We ran HSE06 on a (001) slab of orthorhombic ordered Cd0.25Zn0.75Se (space group Amm2) (outermost layer half a layer of CdZn, subsurface Se, from the bulk band edges) and found that its VBM depth below vacuum is 5.68 eV.
We ran r²SCAN on a (100) slab of monoclinic SRO (space group Cm) (outermost layer 2 O, subsurface Ru, from the bulk band edges) and found that its VBM depth below vacuum is 4.93 eV.
We ran HSE06 on the (011) surface of SrTiO3 (space group Imma) (ending in O (out of SrO2) over Ti, from the bulk band edges) and found that its VBM depth below vacuum is 8.14 eV. In the lab, SrTiO3 (cubic perovskite, Pm-3m) shows an ionisation energy of 7.5 eV ((001) face, photoelectron spectroscopy).
We ran r²SCAN on a (100) slab of monoclinic CuTi2O2(PO4)2 (space group P2_1/c) (outermost layer half a layer of Cu, subsurface O, from the bulk band edges) and found that its VBM depth below vacuum is 7.31 eV.
We ran HSE06 on a (20-1) slab of monoclinic Sr2Bi2O2Se3 (space group C2/m) (outermost layer Se, subsurface Bi, from the bulk band edges) and found that its VBM depth below vacuum is 5.07 eV.
We ran r²SCAN on a (001) slab of orthorhombic La3SbO7 (space group Cmcm) (outermost layer La2O3, subsurface 2 O, from the bulk band edges) and found that its VBM depth below vacuum is 4.29 eV.
When the (001) surface of BaNb2O6 (space group C2221) (ending in Ba2O2 over 3 O, from the bulk band edges) is calculated with HSE06, the VBM depth below vacuum is 5.84 eV.
When the (010) surface of Rb2UF6 (space group Cmcm) (ending in 2 F over 2 Rb, from the bulk band edges) is calculated with r²SCAN+U, the VBM depth below vacuum is 4.50 eV.
We ran HSE06 on a (101) slab of tetragonal Ag2GaAlTe4 (space group I-4) (outermost layer Ag, subsurface Te, Ag, Te and Ga, from the bulk band edges) and found that its VBM depth below vacuum is 5.37 eV.
When a (100) slab of monoclinic Ca5Si2O8(CO3) (space group P2_1/c) (outermost layer 2 O, subsurface Ca, from the bulk band edges) is calculated with HSE06, the VBM depth below vacuum is 8.20 eV.
When the (001) surface of SrSn2Se3 (space group Immm) (ending in half a plane of SrSe over SnSe, from the bulk band edges) is calculated with r²SCAN+rVV10, the VBM depth below vacuum is 2.93 eV.
We ran r²SCAN on a (001) slab of orthorhombic RhAsS (space group Pca2_1) (outermost layer As, subsurface Rh, from the bulk band edges) and found that its VBM depth below vacuum is 5.85 eV.
We ran r²SCAN on the (100) surface of MgNbF6 (space group C2/m) (ending in half a plane of F over 2 F and MgNb, from the bulk band edges) and found that its VBM depth below vacuum is 5.30 eV.
We ran r²SCAN+U on the (111) surface of Ba2CoWO6 (space group Fm-3m) (ending in half a plane of Co over BaO3, from the bulk band edges) and found that its VBM depth below vacuum is 4.45 eV.
When the (11-20) surface of KNiCl3 (space group P63cm) (ending in KCl over 2 Cl, from the bulk band edges) is calculated with HSE06, the VBM depth below vacuum is 7.03 eV.
When the (11-20) surface of Y3CuSnS7 (space group P63) (ending in Y over Y and 2 S, from the bulk band edges) is calculated with r²SCAN, the VBM depth below vacuum is 4.35 eV.